Simulation summary

PET-MAD-S 1.6 (machine-learned potential) run on monoclinic Ge1 Si1 Sn1 [Pm] finished: atomic volume = 25.7 Å^3/atom
r2SCAN run on tetragonal BaTiO3 [P4mm] (remark: without LO-TO splitting) finished: highest optical phonon frequency at Γ = 552 1/cm; vs experiment: highest zone-centre phonon = 519 cm⁻¹ (polycrystal, Raman)